Calculated properties

TiTaNbCo9 (P4mm), +1.5% isotropic strain within the (110) plane by PBEsol → cell parameter a 3.579 Å, c 10.84 Å, density ρ 10.19 g/cm^3, average nearest-neighbor distance ⟨dNN⟩ 2.500 Å, minimum first-shell distance around Nb 2.500 Å, maximum first-shell bond length around niobium 2.564 Å
ZnSn3O4 (I4mm), uniaxially strained by -1% along [001] by PBE+D3(BJ) → cell parameter a 5.445 Å, c 9.121 Å, density ρ 5.963 g/cm^3, average nearest-neighbor distance ⟨dNN⟩ 2.102 Å, minimum first-shell distance around Zn 2.022 Å, maximum first-shell bond length around zinc 2.022 Å
Ga5AlP3Sb3 (P3m1) by PBE → cell parameter a 4.132 Å, c 20.49 Å, density ρ 4.571 g/cm^3, average nearest-neighbor distance ⟨dNN⟩ 2.481 Å
Ta3Nb5N8 (Imm2), uniaxially strained by +1.2% along [001] by PBE → cell parameter a 2.969 Å, b lattice parameter 22.31 Å, c 5.219 Å, density ρ 10.76 g/cm^3, average nearest-neighbor distance ⟨dNN⟩ 2.209 Å, minimum first-shell distance around Nb 2.216 Å
CaVIn9 (P63/mmc) by PBE → cell parameter a 8.444 Å, c 9.488 Å
HfZrSiGeO8 (I-4m2) by PBE → cell parameter a 6.702 Å, c 6.161 Å, density ρ 5.981 g/cm^3, average nearest-neighbor distance ⟨dNN⟩ 1.774 Å, minimum first-shell distance around O 1.649 Å, maximum first-shell bond length around oxygen 1.753 Å
TlNi3F7 (Imma) by PBE+U → cell parameter a 6.947 Å, b lattice parameter 11.17 Å, c 7.483 Å
In2GaAlO6 (R3) by PBEsol → cell parameter a 5.177 Å, c 14.05 Å, density ρ 6.451 g/cm^3, average nearest-neighbor distance ⟨dNN⟩ 1.964 Å, minimum first-shell distance around In 2.102 Å, maximum first-shell bond length around indium 2.294 Å
HfZrTa2Se8 (P2/m), +4.5% isotropic strain within the (001) plane by r²SCAN+D3(BJ) → cell parameter a 6.563 Å, b lattice parameter 3.767 Å, c 12.18 Å, density ρ 6.967 g/cm^3, average nearest-neighbor distance ⟨dNN⟩ 2.641 Å, minimum first-shell distance around Zr 2.707 Å
CdPbSb2 (P-4m2), at p = 2 GPa by PBE → cell parameter a 4.701 Å, c 6.516 Å, density ρ 6.494 g/cm^3, average nearest-neighbor distance ⟨dNN⟩ 2.827 Å, average of the 4 shortest interatomic distances from the Sb site 2.861 Å
lithium niobate (LiNbO3) (C2/m), uniaxially strained by -0.5% along [010] by PBEsol → cell parameter a 5.036 Å, b lattice parameter 9.582 Å, c 5.051 Å, density ρ 4.117 g/cm^3, average nearest-neighbor distance ⟨dNN⟩ 1.968 Å, minimum first-shell distance around Li 2.035 Å; vs experiment: unstrained LiNbO3 (R3c): density 4.63 g/cm³ (single crystal)
SrPbZr2O6 (Pmm2) by PBE → cell parameter a 4.158 Å, b lattice parameter 8.349 Å, c 4.272 Å, density ρ 6.420 g/cm^3, average nearest-neighbor distance ⟨dNN⟩ 2.162 Å, minimum first-shell distance around Sr 2.705 Å
Ge2ZrTiO6 (Pmm2), at p = 3 GPa by PBEsol → cell parameter a 3.844 Å, b lattice parameter 7.623 Å, c 4.321 Å, density ρ 4.988 g/cm^3, average nearest-neighbor distance ⟨dNN⟩ 1.943 Å
Mg3Zn5S7Se (P3m1), +1% isotropic strain within the (11-20) plane by PBEsol → cell parameter a 3.906 Å, c 25.74 Å, density ρ 3.466 g/cm^3, average nearest-neighbor distance ⟨dNN⟩ 2.364 Å, minimum first-shell distance around Mg 2.411 Å, maximum first-shell bond length around magnesium 2.468 Å
L12 ScAl3 (Pm-3m), at 4 GPa by PBE → cell parameter a 4.049 Å, density ρ 3.150 g/cm^3, average nearest-neighbor distance ⟨dNN⟩ 2.863 Å, minimum first-shell distance around Al 2.863 Å, maximum first-shell bond length around aluminum 2.863 Å, (V − V0)/V0 -4.129 %; vs experiment: ScAl3 (cubic, Pm-3m) at ambient pressure: a = 4.104 Å; ScAl3 (Pm-3m) at ambient pressure: density 3.032 g/cm³ (X-ray density)
wurtzite indium phosphide by PBEsol → cell parameter a 4.149 Å, c 6.810 Å, density ρ 4.768 g/cm^3, average nearest-neighbor distance ⟨dNN⟩ 2.543 Å; vs experiment: InP (F-43m): density 4.79 g/cm³ (300 K); InP (P63mc): a = 4.142, c = 6.801 Å (nanostructure, X-ray diffraction)
HfMo3N4 (P-3m1), -1.5% isotropic strain within the (0001) plane by r2SCAN → cell parameter a 2.855 Å, c 11.54 Å, density ρ 10.64 g/cm^3, average nearest-neighbor distance ⟨dNN⟩ 2.178 Å, minimum first-shell distance around N 2.168 Å, maximum first-shell bond length around nitrogen 2.247 Å
GaB2As3 (Imm2) by PBE → cell parameter a 3.589 Å, b lattice parameter 10.83 Å, c 5.174 Å, density ρ 5.219 g/cm^3, average nearest-neighbor distance ⟨dNN⟩ 2.153 Å, minimum first-shell distance around B 2.104 Å
GeHfO4 (Cmmm), uniaxially strained by -2.4% along [001] by PBE → cell parameter a 6.664 Å, b lattice parameter 6.745 Å, c 3.004 Å, density ρ 7.750 g/cm^3, average nearest-neighbor distance ⟨dNN⟩ 1.958 Å, minimum first-shell distance around Hf 2.054 Å
Cu2ZnSnO4 (P4mm) by r²SCAN+D3(BJ) → cell parameter a 3.828 Å, c 7.675 Å, density ρ 5.540 g/cm^3, average nearest-neighbor distance ⟨dNN⟩ 1.976 Å, minimum first-shell distance around Cu 1.932 Å, maximum first-shell bond length around copper 1.945 Å
FeCo2Sn3 (Cmmm), +0.5% uniaxial strain along [100] by PBEsol → cell parameter a 5.279 Å, b lattice parameter 8.944 Å, c 4.231 Å, density ρ 8.809 g/cm^3, average nearest-neighbor distance ⟨dNN⟩ 2.597 Å, minimum first-shell distance around Fe 2.596 Å
TaNb3N4 (R-3m), at p = 2.5 GPa by r2SCAN → cell parameter a 3.114 Å, c 30.40 Å, density ρ 10.06 g/cm^3, average nearest-neighbor distance ⟨dNN⟩ 2.187 Å, minimum first-shell distance around N 2.169 Å, maximum first-shell bond length around nitrogen 2.231 Å
NiAl4O7 (Cmcm) by PBE+U → cell parameter a 12.75 Å, b lattice parameter 7.295 Å, c 5.940 Å
cubic PbTiO3 (Pm-3m) by PBEsol → cell parameter a 3.920 Å, density ρ 8.357 g/cm^3, average nearest-neighbor distance ⟨dNN⟩ 2.122 Å; vs experiment: a = 3.961 Å (cubic perovskite); PbTiO3 (P4mm): density 7.9 g/cm³ (single crystal)
Pt3TeSe5 (P3m1), +2.4% isotropic strain within the (0001) plane by r²SCAN+D3(BJ) → cell parameter a 3.881 Å, c 14.78 Å, density ρ 9.545 g/cm^3, average nearest-neighbor distance ⟨dNN⟩ 2.565 Å, minimum first-shell distance around Pt 2.549 Å, maximum first-shell bond length around platinum 2.633 Å
RuNi2AgAl4 (R-3m), +3.6% isotropic strain within the (0001) plane by PBE → cell parameter a 4.376 Å, c 20.57 Å, density ρ 6.341 g/cm^3, average nearest-neighbor distance ⟨dNN⟩ 2.504 Å, minimum first-shell distance around Al 2.452 Å, maximum first-shell bond length around aluminum 3.120 Å
Hf2Zr2CN3 (Imm2), +1% isotropic strain within the (010) plane by PBEsol → cell parameter a 4.593 Å, b lattice parameter 4.534 Å, c 9.216 Å, density ρ 10.27 g/cm^3, average nearest-neighbor distance ⟨dNN⟩ 2.259 Å, minimum first-shell distance around C 2.237 Å
GeSi3O8 (C2), +0.8% isotropic strain within the (001) plane by LDA → cell parameter a 7.004 Å, b lattice parameter 6.994 Å, c 6.832 Å, density ρ 2.827 g/cm^3, average nearest-neighbor distance ⟨dNN⟩ 1.623 Å, minimum first-shell distance around Si 1.609 Å
GeSi5 (Imm2), uniaxially strained by +2% along [001] by PBEsol → cell parameter a 3.855 Å, b lattice parameter 11.55 Å, c 5.585 Å, density ρ 2.844 g/cm^3, average nearest-neighbor distance ⟨dNN⟩ 2.368 Å, minimum first-shell distance around Ge 2.404 Å
ZrHfSiO6 (P2), uniaxially strained by +1.5% along [010] by PBEsol → cell parameter a 5.667 Å, b lattice parameter 6.481 Å, c 5.698 Å, density ρ 3.507 g/cm^3, average nearest-neighbor distance ⟨dNN⟩ 1.768 Å, minimum first-shell distance around Si 1.631 Å
Y2ScInN4 (R3m), -3.6% isotropic strain within the (0001) plane by PBE → cell parameter a 3.265 Å, c 33.22 Å, density ρ 6.394 g/cm^3, average nearest-neighbor distance ⟨dNN⟩ 2.318 Å, minimum first-shell distance around Y 2.356 Å, maximum first-shell bond length around yttrium 2.392 Å
PbSnSSe (Pm), -1% isotropic strain within the (001) plane by rev-vdW-DF2 → cell parameter a 4.336 Å, b lattice parameter 4.151 Å, c 11.77 Å, density ρ 6.849 g/cm^3, average nearest-neighbor distance ⟨dNN⟩ 2.735 Å, minimum first-shell distance around Pb 2.818 Å